First-principles data

According to vdW-DF2, L12 Zr3Al has an E_f of -0.3 eV/atom.
In experiments on AlTi4N3 (P63/mmc), the highest zone-centre phonon is 596 cm⁻¹ (highest Raman-active mode, E1g, Raman spectroscopy). According to r²SCAN+D3, 413 MAX phase AlTi4N3 (remark: without LO-TO splitting) has a top zone-centre optical mode of 626 cm^-1.
In experiments on LaN (Fm-3m), a = 5.295 Å (NaCl type). At the PBEsol level, B1 lanthanum nitride shows a lattice parameter a of 5.251 Å.
In experiments on CoSb3 (Im-3), the volume is 23.05 Å³/atom (diffraction). At the MS2 level, CoSb3 (Im-3) shows a volume of 23 Å^3/atom.